Computed values

| formula | space group | case | theory | result | experiment |
|---|---|---|---|---|---|
| diindium trioxide | Pbcn | - | PBEsol | unit-cell parameter a 7.971 Å; b lattice parameter 5.522 Å; c-axis lattice parameter 5.609 Å; theoretical density 7.470 g/cm3; average nearest-neighbor distance ⟨dNN⟩ 2.143 Å | a = 7.929, b = 5.482, c = 5.59 Å (powder, on the paper's own axes); In2O3 (cubic, Ia-3): density 7040 kg/m³ |
| Zn2Hg3CdO6 | P3m1 | at 6 gigapascals | r2SCAN | unit-cell parameter a 3.320 Å; c-axis lattice parameter 18.14 Å; theoretical density 9.022 g/cm3; average nearest-neighbor distance ⟨dNN⟩ 2.036 Å; shortest Hg–neighbor distance in the first coordination shell 2.131 Å; distance from Hg to its farthest first-shell neighbor 2.253 Å | - |
| AlSc2N3 | P-3m1 | +1.6% [0001] uniaxial strain | PBEsol | unit-cell parameter a 3.070 Å; c-axis lattice parameter 7.605 Å; theoretical density 4.250 g/cm3; average nearest-neighbor distance ⟨dNN⟩ 2.162 Å; shortest Al–neighbor distance in the first coordination shell 2.109 Å; distance from Al to its farthest first-shell neighbor 2.109 Å | - |
| MnP-type nickel monosilicide | Pnma | +0.5% [010] uniaxial strain | PBE | unit-cell parameter a 5.186 Å; b lattice parameter 3.358 Å; c-axis lattice parameter 5.618 Å; theoretical density 5.891 g/cm3; average nearest-neighbor distance ⟨dNN⟩ 2.288 Å; shortest Ni–neighbor distance in the first coordination shell 2.288 Å | NiSi (Pnma): a = 5.175, b = 3.332, c = 5.609 Å (diffraction, on the paper's own axes); unstrained NiSi (orthorhombic, Pnma): density 5.97 g/cm³ (calculated from X-ray lattice constants) |
| Ti9ZrGe6 | Amm2 | - | PBEsol | unit-cell parameter a 5.178 Å; b lattice parameter 13.26 Å; c-axis lattice parameter 7.460 Å; theoretical density 6.211 g/cm3; average nearest-neighbor distance ⟨dNN⟩ 2.581 Å; shortest Zr–neighbor distance in the first coordination shell 2.664 Å | - |
| CuCo | Pmm2 | - | PBEsol | unit-cell parameter a 2.465 Å; b lattice parameter 3.543 Å; c-axis lattice parameter 7.453 Å; theoretical density 9.373 g/cm3; average nearest-neighbor distance ⟨dNN⟩ 2.444 Å | - |
| Zn3Cs2N2Se | P6/mmm | at 3 gigapascals | PBE | unit-cell parameter a 6.233 Å; c-axis lattice parameter 6.510 Å; theoretical density 4.314 g/cm3; average nearest-neighbor distance ⟨dNN⟩ 2.388 Å; shortest N–neighbor distance in the first coordination shell 1.799 Å; distance from N to its farthest first-shell neighbor 1.799 Å | - |
| HgZnTe2 | P-4m2 | +3% biaxial strain in the (110) plane | PBE | unit-cell parameter a 4.510 Å; c-axis lattice parameter 6.649 Å; theoretical density 6.412 g/cm3; average nearest-neighbor distance ⟨dNN⟩ 2.762 Å; shortest Hg–neighbor distance in the first coordination shell 2.888 Å; distance from Hg to its farthest first-shell neighbor 2.888 Å | - |